Compound, Symmetry, System, Theory, Result, experiment
Ge2NbSi2W, Cm, "under biaxial strain of +2% in the (001) plane, other dimensions fixed", DFT (PBEsol), "density of states within about 0.2 eV of the Fermi level 0.276 states/eV per atom; energy relative to the unstrained cell 15.59 meV/atom; mean in-plane stress, positive in tension 8.347 GPa", -
GeMnO5Pr, P-1, -, PBE+U, lattice constant a 5.724 Å; lattice constant b 5.816 Å; lattice constant c 7.050 Å, -
Cu2MgO4, I41/a, at 1.5 GPa, WC, mean electron mass 2.10 electron masses, -
AgCa, Cmcm, -, MACE-MPA-0 (machine-learned potential), volume 27.4 Å³ per atom, volume 27.05 Å³/atom (diffraction)